Calculated properties

At the MS2 level, strontium pyrovanadate (space group No. 12) shows a theoretical direct gap Eg,dir of 3.905 eV. As measured, Sr2V2O7 (P-1) has a band gap of 2.97 eV (powder, UV-visible absorption edge).
At the evGW0@r²SCAN level, Li2CaPH (space group Cmcm) shows a theoretical direct gap Eg,dir of 3.091 eV.
At the GGA-PBEsol level, caesium hexafluorobromate (space group No. 166) (uniaxial strain ε = +3% along [0001]) shows a theoretical direct gap Eg,dir of 3.908 eV.
According to HSE06@PBE, W2Mo2Se3Te5 (space group No. 156) (biaxially strained by -4.5% in the (0001) plane, cell otherwise fixed) has a theoretical direct gap Eg,dir of 1.286 eV.
According to GGA-PBEsol, α-SnS (space group Pnma) (+1.6% biaxial strain in the (001) plane) (remark: doubtful: it relaxed to a cell whose proportions differ from the given one's by over 8%) has a theoretical direct gap Eg,dir of 0.726 eV. As measured, unstrained SnS (orthorhombic, Pnma) has a smallest direct gap of 1.3 eV.
According to HSE06 hybrid DFT, Lu2S3 (space group Pnma) (+2% uniaxial strain along [001], other dimensions held) has a theoretical direct gap Eg,dir of 1.627 eV.
At the HSE06 hybrid DFT level, MgInGaTe4 (space group I-4) shows a theoretical direct gap Eg,dir of 2.001 eV.
According to evGW0@PBEsol, LaSiO (space group No. 166) has a theoretical direct gap Eg,dir of 1.370 eV and a median energy of optical transitions of 4.144 eV.
At the HSE06 hybrid DFT level, Ba2LaAcO4Br2 (space group Amm2) (on the lattice of Ba2LaAcO4I2) shows a theoretical direct gap Eg,dir of 4.437 eV and a median energy of optical transitions of 9.384 eV.
According to HSE06 hybrid DFT, CsLaCdS3 (space group No. 63) has a theoretical direct gap Eg,dir of 3.658 eV.
According to B1WC, tin(IV) sulfide (space group No. 227) has a theoretical direct gap Eg,dir of 2.308 eV. Experiment gives SnS2 (CdI2 type (C6), P-3m1) a smallest direct gap of 2.88 eV (direct transition, optical absorption).
At the HSE06+D3 level, beta-acetonitrile (MeCN) shows a theoretical direct gap Eg,dir of 8.419 eV and a hole conductivity effective mass (directional harmonic mean) of 2.042 m0.
According to GW (G₀W₀@PBEsol), B2PAs (space group No. 160) (+1.2% (10-10) biaxial strain) has a theoretical direct gap Eg,dir of 3.522 eV.
According to B3PW91, MgCdGe2O4 (space group No. 25) has a theoretical direct gap Eg,dir of 1.657 eV.
At the SCAN level, Ba4Zr3O10 (space group No. 139) (at a pressure of 4 GPa) shows a theoretical direct gap Eg,dir of 3.871 eV.
At the B3PW91 level, SrMg2P2 (space group No. 139) shows a theoretical direct gap Eg,dir of 2.455 eV.